Simulation summary

| formula | symmetry | case | method | remark | result | lab value |
|---|---|---|---|---|---|---|
| zirconium | R-3m | - | r²SCAN+D4 | - | calculated band gap 0.0 eV | Zr (P63/mmc): band gap 0 eV (a metal, no gap) |
| half-Heusler titanium cobalt antimonide | F-43m | - | Boltzmann equation in r²SCAN | - | share of the lattice thermal conductivity that is tunnelling between modes at 300 K by the Boltzmann equation in r2SCAN 0.00 %; ratio of the best direction's lattice thermal conductivity to the worst's at 300 K by the Boltzmann equation in r2SCAN 1.00; lattice thermal conductivity in its worst direction at 300 K by the Boltzmann equation in r2SCAN 24.97 W/(m K); mean width of the phonons, as a share of their frequency, at 300 K by the Boltzmann equation in r2SCAN 0.40 %; mean lattice thermal conductivity at 300 K by the Boltzmann equation in r2SCAN 24.97 W/(m K) | thermal conductivity 12 W/(m K) (300 K) |
| ZnBe2O3 | Cmc21 | - | DD-RSH-CAM with spin-orbit coupling | - | calculated excess of the least direct gap over the band gap by DD-RSH-CAM 0.00 eV | - |
| YNiAl2 | Cmcm | - | DFT (r2SCAN) | - | net moment 0.0 μB per atom | - |
| Zr3CuSi3As3 | P4/nmm | - | DFT (r2SCAN) | - | net moment 0.0 μB per atom | - |
| BaLa5In2 | P4/mmm | - | anisotropic Eliashberg theory in PBEsol | - | superconducting temperature by anisotropic Eliashberg theory 6.6 K | - |
| Ru2CuAl3 | Cmmm | - | DFT (r2SCAN) | - | volume 13 Å³ per atom | - |
| LaNiO2 | P4/mmm | - | DFT (r2SCAN) | - | bulk modulus 160 GPa | - |
| YNiSi2 | Cmcm | (110) surface, no spin | DFT (r2SCAN) | - | surface energy 1.6 J/m² | - |
| sulvanite Cu3VS4 | P-43m | temperature: 300 | r²SCAN+rVV10 | - | lattice thermal conductivity in its best direction at 300 K by the Boltzmann equation in r2SCAN 10.75 W/(m K); mean lattice thermal conductivity with one isotope of each element at 300 K by the Boltzmann equation in r2SCAN 10.86 W/(m K); share of the heat-carrying phonons' scattering that is by four-phonon collisions at 300 K by the Boltzmann equation in r2SCAN 14.0 %; free path beyond which half of the heat is carried at 300 K by the Boltzmann equation in r2SCAN 172.6 nm; lattice thermal conductivity along a at 300 K by the Boltzmann equation in r2SCAN 10.75 W/(m K); lattice thermal conductivity along b at 300 K by the Boltzmann equation in r2SCAN 10.75 W/(m K) | - |
| hexagonal YGaO3 | P63cm | (11-20) surface | DFT (r2SCAN) | - | surface energy 0.9 J/m² | - |
| Ta2W3Si10 | C2/m | (11-2) surface | DFT (r2SCAN) | - | surface energy 2.2 J/m² | - |
| lead niobate | C2/c | - | hybrid DFT (HSE06) | - | calculated least direct gap 4.01 eV | - |
| AlGeAs | Imm2 | - | perturbation theory for phonon-assisted absorption (PBEsol, moved to HSE06's band edges) | - | phonon-assisted absorption coefficient just above the gap 13.1 per cm; phonon-assisted absorption coefficient 0.2 eV above the gap at 10 K 4.1 per cm | - |
| vanadium(III) oxyfluoride | Pnma | temperature: 300 | hybrid DFT (HSE06) | - | share of the heat-carrying phonons' scattering that is by four-phonon collisions at 300 K by the Boltzmann equation in HSE06 3.4 %; free path beyond which half of the heat is carried at 300 K by the Boltzmann equation in HSE06 32.5 nm | - |
| nickel(II) aluminate | Imma | temperature: 300 | Boltzmann equation in r²SCAN+U | without scattering by spins | mean lattice thermal conductivity at 300 K by the Boltzmann equation in r2SCAN+U 38.43 W/(m K); lattice thermal conductivity in r2SCAN+U at 300 K in the worst direction 37.5 W/(m K); ratio of the best direction's lattice thermal conductivity to the worst's at 300 K by the Boltzmann equation in r2SCAN+U 1.05 | - |